DFT results

compound  space group  case  theory  remark  result  measured
AlTa4C3 MAX phase  -  -  r2SCAN+D4  -  modulus of elasticity in shear (isotropic) 161 GPa; E_iso 398 GPa; isotropic Poisson ratio ν 0.236; stiffness matrix element C11 466 GPa; stiffness matrix element C12 161 GPa; stiffness matrix element C13 154 GPa  shear modulus 132 GPa (β, 413 MAX phase), Young's modulus 324 GPa (β, 413 MAX phase), Poisson's ratio 0.23 (β)
InKS2  No. 15  -  revTPSS  -  cell volume per atom 29 A^3/atom  volume 27.91 Å³/atom (diffraction)
fergusonite LaNbO4  C2/c  -  DFT-r2SCAN  of the electrons alone, at long wavelengths  refractive index n 2.10; birefringence 0.0920  refractive index 2.2 (at 589 nm, greatest principal value)
rock-salt MgS  -  at the r2SCAN geometry  r2SCAN with independent particles and G0W0's gap, where absorption reaches 1 per μm  by direct transitions alone, 0.91 eV above the indirect gap  theoretical opt. band gap 5.67 eV  -
Au2Tm  No. 139  -  BEEF-vdW  -  lattice parameter along the a axis 3.726 Å; c lattice constant 9.091 Å  a = 3.648, c = 8.9 Å (MoSi2 type)
Heusler MnCo2Si  -  -  PBE+D3  -  total magnetic moment per atom 1.2 μ_B/atom  saturation moment per atom 1.27 μB (full-Heusler, bulk)
KOs2O6  Fd-3m  -  vdW-DF2  -  theoretical E_g 0.0 eV  band gap 0 eV (β-pyrochlore, a metal, no gap)
spinel In2HgS4  -  at the r2SCAN geometry  HSE06 with spin-orbit coupling  -  theoretical E_g 1.4 eV  band gap 1.67 eV (10 K, optical transmission)